DFT results

compound, symmetry, case, method, remark, result, lab value
trigonal MgSc2HfTe6, "P-31m, #162", -, r2SCANh, -, E_form -1.25 eV per atom, -
rhombohedral Cu3HfTa3O12, "R-3, #148", (02-21) surface plane, DFT (r2SCAN), -, γ_surf 1.20 J/m^2, -
cubic Ba2ZnTeO6, "Fm-3m, #225", -, DFT (r2SCAN), -, shear modulus 60 GPa; E 156 GPa, -
trigonal CdGaON, "P-3m1, #164", -, DFT (r2SCAN), -, mean atomic volume 13.4 A^3/atom, -
Sr2ZrGeO6, R-3, -, DFT (r2SCAN), -, ε_∞ 4.10; frequency of the softest optical mode at the Brillouin-zone center 26 1/cm; highest zone-centre phonon wavenumber with the longitudinal-optical (LO) correction 826 1/cm, -
tetragonal MgIr2Al, "P4/mmm, #123", -, DFT (r2SCAN), -, shear modulus 117 GPa; E 293 GPa, -
rhombohedral TiV2Tc2, "R-3m, #166", -, DFT (r2SCAN), -, average vacancy-set energy 2.75 eV, -
triclinic TlBiGe2O6, "P-1, #2", -, "r2SCAN, with faces that a learned potential relaxed and DFT didn't", -, formation energy of a 5 nm nanoparticle from MLIP-relaxed slabs (no DFT relaxation) -1.461 eV per atom, -
La3Zn3As3N2, P21/m, (101) surface, DFT (r2SCAN), "on (101), C next to La, H to N", final-state energy for CH4 dissociation onto adjacent sites (r2SCAN) -0.64 eV, -
cubic GaAlN2, "F-43m, #216", (331) surface plane, DFT (r2SCAN), may be polar, γ_surf 2.83 J/m^2, -
trigonal V2CdC, "P-3m1, #164", (0001) surface plane, DFT (r2SCAN), -, workfunction 4.49 eV, -
monoclinic Ti2NbCl3, "C2/m, #12", -, r2SCAN+D4, -, E_form -1.26 eV per atom, -
tetragonal SrPbS2, "P4/mmm, #123", -, r2SCAN+rVV10, -, density ρ 5.58 g/cc; ΔE vs. competing phases -6 meV/atom; energy of cohesion 4.39 eV per atom, -
tetragonal K2Zn3Se4, "P-4m2, #115", -, r2SCAN+rVV10, -, magnetic moment 0.00 μB per atom, -
β-MgMoO4, -, -, r2SCAN+U, -, mean atomic volume 13.4 A^3/atom, "volume = 13.23 Å³/atom (293 K, diffraction)"
monoclinic BaLaTiN3, "C2/c, #15", -, DFT (r2SCAN), -, E_form -1.57 eV per atom, -
cubic Ba2AlTaO6, "Fm-3m, #225", -, HSEsol, -, magnetic moment 0.00 μB per atom, -
tetragonal CdZnGe2As4, "I-4, #82", spin-unpolarized, hybrid DFT (HSE06), -, mean atomic volume 24.0 A^3/atom, -
tetragonal Ag3SnGe4P6, "I-42m, #121", (001) surface plane, DFT (r2SCAN), may be polar, γ_surf 0.84 J/m^2, -
trigonal Pd5Cu12As6, "P31m, #157", -, DFT (r2SCAN), -, density ρ 8.87 g/cc; ΔE vs. competing phases 95 meV/atom; energy of cohesion 3.75 eV per atom; D(E_F) 0.31 per eV per atom, -
Tl4Y7UCl28, P1, -, hybrid DFT (HSE06), -, theoretical E_g 2.51 eV, -
Mn2Ti3SnO12, P-421m, element: O, DFT (r2SCAN), -, surface oxygen vacancy formation energy 0.99 eV, -
triclinic MgAl3PTe4, "P1, #1", -, DFT (r2SCAN), -, bulk modulus B_0 39 GPa, -
Mo4GaSi7, Pm, -, DFT (r2SCAN), -, E_form -0.40 eV per atom, -
monoclinic LiRh3O6, "C2/m, #12", -, DFT (r2SCAN), -, E_form -1.04 eV per atom, -
Cs3Y6Sb2AsTe6, P-31m, -, r2SCAN+rVV10, -, mean atomic volume 34.8 A^3/atom, -
cubic TaRu3, "Pm-3m, #221", -, DFT (r2SCAN), -, surface energy γ of the lowest-energy face in its most stable termination 2.49 J/m^2; work function Φ for the most stable facet and termination 4.71 eV, -
Ba2PtH4, Pnma, (210) surface, r2SCAN+rVV10, -, VBM depth below vacuum 2.75 eV, -
monoclinic Sc6As5Te, "C2/m, #12", -, DFT (r2SCAN), -, surface energy γ of the lowest-energy face in its most stable termination 0.65 J/m^2; work function Φ for the most stable facet and termination 3.85 eV, -
rhombohedral Ba3Pt2, "R-3, #148", (10-11) surface plane, r2SCAN+rVV10, -, γ_surf 0.55 J/m^2, -
rhombohedral AsS3, "R-3c, #167", -, r2SCAN+rVV10, -, hole effective mass in the lightest direction 1.17 m_0; m_h* along the heaviest direction 1.29 m_0; energy separation between the VBM and the opposite-spin valence band edge 0.00 eV; energy separation to the next band at the valence band maximum 0.05 eV, -
alpha-AgSO4, C2/c, -, DFT (r2SCAN), -, E_form -1.01 eV per atom, -